We ran r2SCAN on Cs2TiBr5I in I4mm (-1% biaxial strain in the (110) plane) and found that its a-axis length is 7.811 Å, its lattice constant c is 10.79 Å, its density is 4.240 g/cm³, its avg. NN distance rNN is 2.843 Å, its minimum first-shell distance around Cs is 3.848 Å and its maximum first-shell bond length around cesium is 3.908 Å. When trigonal Bi2SrO6 in P-31m, trigonal (at a pressure of 9 GPa) is calculated with r2SCAN, the a-axis length is 5.505 Å, the lattice constant c is 4.978 Å, the density is 7.644 g/cm³, the avg. NN distance rNN is 2.125 Å, the minimum first-shell distance around O is 2.085 Å and the maximum first-shell bond length around oxygen is 2.085 Å. Measurements on Bi2SrO6 (P-31m) at ambient pressure find a = 5.541, c = 5.34 Å (diffraction).